Simulation summary

Ti2HfSe, (110)-oriented film, roughly 10 angstroms thick, using the ordered phase's crystallographic axes, outermost titanium atoms replaced by manganese by hybrid DFT (HSE06) (remark: doubtful) → magnetic moment 0.54 μB per atom
VLaN2 (#152), (10-10) face, 11.2-Å-thick slab by hybrid DFT (HSE06) → magnetic moment 0.33 μB per atom
W4B3, (010)-oriented film, ≈8 Å thick, W → Cr substitution at the outermost W sites by hybrid DFT (HSE06) → magnetic moment 0.68 μB per atom
Ba2CoWO6 (Fm-3m) by DFT (PBEsol) → magnetic moment 0.30 μB per atom; vs measured: saturation moment per atom 0.21 μB (in a saturating field, 1.6 K, pulsed-field magnetization)
FeMnBaAs2 (#119) by WC → magnetic moment 1.23 μB per atom
Cu5Ni4 (#139), (101) face, 9.5-Å-thick slab by hybrid DFT (HSE06) (remark: doubtful: the cells may be in different spin or electronic states, so their differences needn't come from the stated change) → magnetic moment 0.37 μB per atom
CaCo4In6 (I-42m), (001) surface, 4.8 Å film by HISS → magnetic moment 0.72 μB per atom
Al3MnSc4 (#123) by DFT (r2SCAN) → magnetic moment 0.35 μB per atom
Gadox (gadolinium oxysulfide), (10-11) face, 11.8-Å-thick slab by HISS → magnetic moment 2.80 μB per atom
GdMg3 (#225) by DFT (PBEsol) (remark: not the ground state) → magnetic moment 1.80 μB per atom
Cu2Co5 (#12) by DFT (r2SCAN) → magnetic moment 1.31 μB per atom
VAgK2Cl6 (#164) by PBEsol+SOC → magnetic moment 0.20 μB per atom
Co3PdNi (Cmcm), (001) surface, 4.0 Å film by DFT (PBEsol) → magnetic moment 1.29 μB per atom
NiPd, (001)-oriented film, thickness ≈ 9 Å, indexed as {311} in the underlying cubic cell, Cu substituted for the outermost Pd by DFT (PBEsol) → magnetic moment 0.36 μB per atom
NiFe, (110) film, about 10 Å thick ({110} on the underlying cubic axes), with Mn for the outermost Fe by hybrid DFT (HSE06) (remark: doubtful: the cells may be in different spin or electronic states, so their differences needn't come from the stated change) → magnetic moment 2.02 μB per atom
PdEuKO3 (#12), (100) face, 18.9-Å-thick slab by HISS → magnetic moment 1.00 μB per atom
inverse Heusler CoFe2Ge, (110) face, 6.0-Å-thick slab by DFT-LDA → magnetic moment 1.44 μB per atom
Ga4Ni3CoIr4Fe2Hf2 (#42) by BEEF-vdW → magnetic moment 0.36 μB per atom
EuHgPb (P63mc), (10-10) surface, 12.9 Å film by DFT (r2SCAN) → magnetic moment 2.39 μB per atom
WCo3 (I4/mmm) by optPBE-vdW → magnetic moment 0.07 μB per atom
Ni4PdPt3 (#99) by optB88-vdW → magnetic moment 0.50 μB per atom
Cu2AgRu (#156), (11-20) face, 8.0-Å-thick slab by DFT-LDA → magnetic moment 0.00 μB per atom
Cr2W, (001)-oriented film, ca. 13 Å thick by DFT (r2SCAN) (remark: doubtful) → magnetic moment 0.50 μB per atom
Ni3PdPt2 (#156), (11-20) face, 4.0-Å-thick slab by hybrid DFT (HSE06) → magnetic moment 0.79 μB per atom